| Compound | Symmetry | System | Functional | Remark | Result | observed |
|---|---|---|---|---|---|---|
| monoclinic La4PSbBi2 | P2/m | - | HSE06 | - | E_form -1.44 eV atom⁻¹ | - |
| Ruddlesden–Popper Ti3Sr4O10 | - | -1% isotropic strain within the (001) plane | HSE06 | - | theoretical lowest direct band-gap energy E_dir 3.716 eV | - |
| rhombohedral InNi3Ag2 | R-3m | with the lattice vectors of Mg2Ni3In | r2SCAN | - | phonon contribution to the basal-plane electrical resistivity at 300 K 26.67 uOhm cm; c-axis electron-phonon resistivity at 300 K 20.67 uOhm cm; EPC constant λ 0.304; electron mean free path at 300 K 5.318 nm | - |
| rutile stannic oxide | - | -2% uniaxial strain parallel to [001] | PBEsol | - | lowest q = 0 optical phonon frequency ν_opt (minus sign if imaginary) 96.89 cm^-1 | - |
| rhombohedral BeCs4Sb2 | R-3m | - | SG4 | - | E_form -0.30 eV atom⁻¹ | - |
| WOCl4 | I4 | +0.5% biaxial strain in the (001) plane | LDA | - | average volume per atom 20.8 Å3/atom | unstrained WOCl4 (I4): volume = 23.94 Å³/atom (diffraction) |
| triclinic AlGaInBAs3N | P1 | - | HSE06 | - | theoretical bandgap 1.01 eV | - |
| Mg2GeO4 | Fddd | - | HSE06 | - | theoretical bandgap 4.99 eV | Mg2GeO4 (spinel, Fd-3m): optical gap = 5.1 eV (film, spectroscopic ellipsometry) |
| CaPdGa2Si | I4mm | - | LDA | - | E_form -0.64 eV atom⁻¹ | - |
| cubic TlAuScLi | F-43m | - | PET-MAD-S 1.6 (machine-learned potential) | - | bulk modulus 71 GPa | - |
| cubic MgCa3O | Pm-3m | - | AM05 | - | bulk modulus 45 GPa | - |
| tetragonal ZrNbGe2As2 | P4mm | - | HSE06 | without LO-TO splitting | highest-frequency Γ mode without LO–TO splitting 271 cm^-1 | - |